compound; symmetry; experimental value; method; result
orthorhombic EuCuScS₃; Cmcm; band gap 1.63 eV (powder, diffuse reflectance); r2SCAN+rVV10; calculated minimum direct energy gap 0.14 eV
Mg2(OH)3Cl; R-3m; -; DFT-PBE; calculated minimum direct energy gap 4.87 eV
monoclinic LaLuTa₂O₈; C2; -; hybrid DFT (HSE06); calculated minimum direct energy gap 5.83 eV
Ba2SrCaO4; P-3m1; -; HSEsol; "calculated minimum direct energy gap 4.38 eV; ρ 5.61 g cm⁻³; decomposition energy (negative if stable) 46 meV per atom"
orthorhombic Tl₂P₂S₆; Immm; -; hybrid DFT (HSE06); calculated minimum direct energy gap 2.66 eV
Cs2AgSbI6; Fm-3m; -; hybrid DFT (HSE06); calculated minimum direct energy gap 2.02 eV
orthorhombic LiBaP₇; Ama2; -; hybrid DFT (HSE06); calculated minimum direct energy gap 2.33 eV
orthorhombic BaSrMn₃As₄; Amm2; -; hybrid DFT (HSE06); calculated minimum direct energy gap 0.43 eV